Compound & Space group & Case & Functional & Remark & Result & experimental value \\
\hline
ordered In$_{0.5}$Ga$_{0.5}$As & R-3m, #166 & (11-20) facet, d$_{slab}$ = 7.7 Å & DFT-PBEsol & - & mean density of states in a window of roughly ±0.2 eV centred on E$_F$ 0.324 states/eV per atom & - \\
BaAg$_2$ & P6/mmm, #191 & (11-20) facet, d$_{slab}$ = 14.4 Å & r2SCAN+SOC & - & mean density of states in a window of roughly ±0.2 eV centred on E$_F$ 0.343 states/eV per atom & - \\
Mg4Pt2GaSi & P-6m2 & (11-20) surface, 6.5 Å film & DFT-PBEsol & - & mean density of states in a window of roughly ±0.2 eV centred on E$_F$ 0.507 states/eV per atom & - \\
Ta$_3$As & I-4, #82 & (110) facet, d$_{slab}$ = 14.5 Å & GAM & - & mean density of states in a window of roughly ±0.2 eV centred on E$_F$ 0.708 states/eV per atom & - \\
NbCu$_2$ & I4/mmm, #139 & (100) facet, d$_{slab}$ = 5.4 Å & r2SCAN+SOC & - & mean density of states in a window of roughly ±0.2 eV centred on E$_F$ 1.262 states/eV per atom & - \\
YSc$_2$Te$_4$ & C2/m, #12 & (001) facet, d$_{slab}$ = 12.8 Å & DFT (LDA) & - & mean density of states in a window of roughly ±0.2 eV centred on E$_F$ 0.571 states/eV per atom & - \\
BaZn & P6$_3$/mmc, #194 & (11-20) facet, d$_{slab}$ = 11.5 Å & AM05 & - & mean density of states in a window of roughly ±0.2 eV centred on E$_F$ 0.615 states/eV per atom & - \\
ScAgGe & P-6m2 & (11-20) surface, 10.8 Å film & r2SCAN+SOC & - & mean density of states in a window of roughly ±0.2 eV centred on E$_F$ 0.457 states/eV per atom & - \\
Pd3In & P63/mmc & (0001) surface, 15.9 Å film & HISS & doubtful & mean density of states in a window of roughly ±0.2 eV centred on E$_F$ 0.243 states/eV per atom & - \\
MgZr2N & R3m & (11-20) surface, 8.2 Å film & hybrid DFT (HSE06) & - & mean density of states in a window of roughly ±0.2 eV centred on E$_F$ 0.586 states/eV per atom & - \\
MnNi$_3$Ga$_2$ & P-3m1, #164 & (10-10) facet, d$_{slab}$ = 10.5 Å & hybrid DFT (HSE06) & - & mean density of states in a window of roughly ±0.2 eV centred on E$_F$ 0.288 states/eV per atom; DOS spin polarization near E$_F$ 2.42 %; maximum atom-resolved spin moment 4.084 μ_B & - \\
Nb$_2$GaC & R-3m, #166 & (11-20) facet, d$_{slab}$ = 6.2 Å & hybrid DFT (HSE06) & - & mean density of states in a window of roughly ±0.2 eV centred on E$_F$ 0.456 states/eV per atom & - \\
BaAuNiSn2 & P4/nmm & (100) surface, 7.0 Å film & hybrid DFT (HSE06) & - & mean density of states in a window of roughly ±0.2 eV centred on E$_F$ 0.447 states/eV per atom & - \\
Pd2Cu7 & P-31m & (11-20) surface, 9.0 Å film & DFT (LDA) & - & mean density of states in a window of roughly ±0.2 eV centred on E$_F$ 0.343 states/eV per atom & - \\
FeAl & Imma & - & DFT (r2SCAN) & - & mean density of states in a window of roughly ±0.2 eV centred on E$_F$ 0.550 states/eV per atom; mean magnitude of the group velocity on the Fermi surface 3.984 10⁵ m/s; DOS spin polarization near E$_F$ -52.25 %; maximum atom-resolved spin moment 2.416 μ_B & FeAl (Pm-3m): ordered moment 0 μB (for Fe) \\
CaRh$_2$GaSi & P4/nmm, #129 & (100) facet, d$_{slab}$ = 8.2 Å & SOGGA & - & mean density of states in a window of roughly ±0.2 eV centred on E$_F$ 0.424 states/eV per atom & - \\
La$_2$Ni$_3$Si$_2$ & C2/m, #12 & (110) facet, d$_{slab}$ = 10.4 Å & HISS+SOC & - & mean density of states in a window of roughly ±0.2 eV centred on E$_F$ 0.403 states/eV per atom & - \\
AgAl & - & (100) film, about 9 Å thick ({110} on the underlying cubic axes) & DFT (r2SCAN) & - & mean density of states in a window of roughly ±0.2 eV centred on E$_F$ 0.369 states/eV per atom & - \\
Nb$_2$Se$_3$ & P3m1, #156 & two-dimensional structure, layer count 1 & HISS & - & mean density of states in a window of roughly ±0.2 eV centred on E$_F$ 0.332 states/eV per atom & - \\